DFT results

Q: What does PET-MAD-S 1.6+D3(BJ) (machine-learned potential) give for C18H10Br2N2O4 (P21/c, no. 14)?
A: The volume is 11.1 Å³ per atom.
In the lab, C18H10Br2N2O4 (P21/c) shows a volume of 11.16 Å³/atom (300 K, diffraction).

Q: What does HSE06 hybrid DFT give for SrNb2O6 (Pbcn, no. 60)?
A: The computed band gap is 5.35 eV.
Experiment gives SrNb2O6 (P21/c) a band gap of 4.18 eV (powder, UV-vis diffuse reflectance absorption edge).

Task: estimate the DFT (PBEsol) result for RbNaBi2Ti4O12 (Amm2) (on the lattice of KNaBi2Ti4O12) (remark: doubtful: it relaxed to a cell whose proportions differ from the given one's by over 8%).
Answer: electron effective mass 0.87 electron masses

Q: What does rev-vdW-DF2 give for Sb3S3O2 (I4/mmm, no. 139) (ε_biax = -3% in the (001) plane) (remark: doubtful: so small a gap may close between the k-points)?
A: The computed band gap is 0.06 eV.

Q: What does r2SCAN+rVV10 give for NiPS3 (C2/m, no. 12)?
A: The computed smallest direct gap is 1.641 eV.
As measured, it has a band gap of 1.6 eV.

Task: estimate the DFT (PBEsol) result for Co7Au2 (P-31m, no. 162) (at the lattice parameters of Pd7Au2).
Answer: density of states within about 0.2 eV of the Fermi level 1.122 states/eV per atom, spin polarisation near the Fermi level -70.30 % and largest spin moment on one atom 1.910 μB

Task: estimate the DFT (PBEsol) result for Rh3Ni2Cu (P3m1, no. 156).
Answer: density of states within about 0.2 eV of the Fermi level 1.476 states/eV per atom, spin polarisation near the Fermi level -15.89 % and largest spin moment on one atom 0.680 μB

Task: estimate the HSE06 hybrid DFT result for Zr2TiS6 (P-31m) (P-31m order with 33% unlike pairs) (remark: doubtful: it includes the strain energy of another functional's geometry).
Answer: energy relative to the P-31m order with 67% unlike pairs 4.404 meV/atom

Task: estimate the EAM (force field) result for Co5Pd4 (I4/mmm, no. 139) (remark: without LO-TO splitting).
Answer: highest zone-center phonon 247 cm⁻¹

Task: estimate the LDA (VWN) result for IrSn (R-3m) (remark: doubtful: it includes the strain energy of another functional's geometry).
Answer: energy relative to the P63/mmc structure 310.6 meV/atom

Q: What does LDA+U give for NaBiSn2O6 (C2/m)?
A: The computed smallest direct gap is 2.393 eV.

Q: What does rev-vdW-DF2 give for Sc3SbSTe5 (R3m, no. 160)?
A: The formation energy is -1.04 eV per atom.

Q: What does DFT-LDA give for MgCdCu3Sn (P63mc, no. 186)?
A: The computed band gap is 0.00 eV.

Task: estimate the HSEsol result for ZrPdSi (P63mc, no. 186).
Answer: computed band gap 0.00 eV

Q: What does HSE06 hybrid DFT give for Cu6PbWS8 (F-43m, no. 216) (at the lattice parameters of Cu6PbWSe8)?
A: The computed smallest direct gap is 0.705 eV.

Q: What does rVV10 give for C6H23N3NiO7Se (P-1) (on the lattice of C6H23N3NiO7S)?
A: The magnetic moment is 0.05 μB per atom.

Q: What does BEEF-vdW give for Mn3Co4Ge (Cmmm, no. 65)?
A: The density of states within about 0.4 eV of the Fermi level is 0.636 states/eV per atom, the spin polarisation near the Fermi level is 68.90 % and the largest spin moment on one atom is 3.032 μB.

Q: What does HSE06+D3(BJ) give for HgVS2 (Pmc21) (spins ferromagnetic)?
A: The computed band gap is 0.00 eV.

Task: estimate the MEAM (force field) result for Co4Fe3Ni (P-4m2, no. 115) (under 12 GPa pressure).
Answer: volume 10.8 Å³ per atom

Task: estimate the DFT (PBEsol) result for MnPtCoSn (F-43m, no. 216) (under 4 GPa pressure).
Answer: lattice constant a 6.133 Å, density 12.31 g/cm³, mean distance to the nearest neighbour 2.656 Å and mean distance from the Co site to its 8 nearest neighbours 2.656 Å

Task: estimate the MS2 result for Sc4TiSe3 (Cmmm) (remark: not the ground state).
Answer: magnetic moment 0.41 μB per atom

Task: estimate the DFT (PBEsol) result for Pt2NiAgAl8 (P2/m, no. 10).
Answer: formation energy -0.41 eV per atom

Task: estimate the MACE-MPA-0+D3(BJ) (machine-learned potential) result for Cu2SrCaMg2Si2N6 (C2) (remark: without LO-TO splitting).
Answer: highest zone-center phonon 861 cm⁻¹

Task: estimate the SevenNet-0 (machine-learned potential) result for ordered Si0.5Ge0.3Sn0.2 (Cm, no. 8).
Answer: elastic Debye temperature 262.0 K